HSE06 gives As1 Bi1 Co2 S2 (P21) (in the unit cell of Ir2BiAsS2) a calculated band gap of 1.1 eV.
GW (G₀W₀@r2SCAN) predicts that SnIBr2 (C2/m) (-2% biaxial strain in the (001) plane) has a calculated band gap of 4.1 eV.
GW (G₀W₀@HSE06) predicts that B4 C1 Cl6 O1 (R3m) (at 1 GPa) has a calculated band gap of 7.2 eV.
HSE06 gives Cd5 Pb3 S7 Te1 (Cm) a calculated band gap of 2.5 eV.
HSE06 gives Ag5 Ca4 Sr1 (P4/mmm) (ε_biax = +1% in the (001) plane) a calculated band gap of 0.0 eV.
optB86b-vdW gives Cu1 Mn4 V5 (P4/mmm) a calculated band gap of 0.0 eV.
HSE06 gives Au5 Bi1 Ni1 (P4/mmm) a calculated band gap of 0.0 eV.
HISS predicts that Pt3 Rh1 (Pm-3m) (ε_biax = +2.4% in the (001) plane) has a calculated band gap of 0.0 eV.
GW (G₀W₀@HSE06) gives Al3 As3 In1 Sb1 (Pmm2) a calculated band gap of 1.8 eV.
HSE12s predicts that tetragonal Nb5Ge3 (ε_biax = +1% in the (100) plane) has a calculated band gap of 0.0 eV. In experiments on unstrained Nb5Ge3 (I4/mcm), the band gap is 0 eV (a metal, no gap).
PBE0 gives Ba2 O6 Sb1 Tl1 (Fm-3m) a calculated band gap of 1.8 eV.
PBEsol+DMFT gives Br6 Cr1 Mg1 Rb1 (P312) a calculated band gap of 1.8 eV.
r²SCAN predicts that AGSe (P3m1) (in the unit cell of AgGaS2) has a calculated band gap of 0.3 eV. Experiment gives unstrained AgGaSe2 (I-42d) a band gap of 1.83 eV (polycrystal, 10 K, photoluminescence).
HSE06 gives Co4Au (I4/m) (spins alternating (001) planes) a calculated band gap of 0.0 eV.
SCAN gives Ag1 As1 O4 Zn1 (I-4) a calculated band gap of 1.4 eV.
HSE06 gives Cr3 Pb3 S1 Te5 (Cm) a calculated band gap of 0.0 eV.
LDA gives Hg5 S2 Te4 Zn1 (P3m1) a calculated band gap of 0.0 eV.
GW (G₀W₀@r2SCAN) predicts that Ba2 Bi2 O7 (C2/m) (ε_biax = -1.2% in the (010) plane) has a calculated band gap of 3.0 eV.
HSE06+D3(BJ) predicts that C2H9N5O7 (P-1) has a calculated band gap of 3.0 eV.
BEEF-vdW gives C4 Ta1 Ti1 W2 (P2/m) a calculated band gap of 0.0 eV.
HSE06 gives As1 Ga1 In3 P3 (Cm) (in the unit cell of In3GaP3Sb) a calculated band gap of 0.8 eV.
PBEsol predicts that Ba2LuWO6 (P4/mmm) (+1% uniaxial strain along [100]) has a calculated band gap of 0.0 eV.
HSE06 gives C5 Nb2 W1 Zr2 (R-3m) a calculated band gap of 0.0 eV.
r²SCAN gives Ba3 Nb4 O15 Sr2 (P3m1) a calculated band gap of 3.1 eV.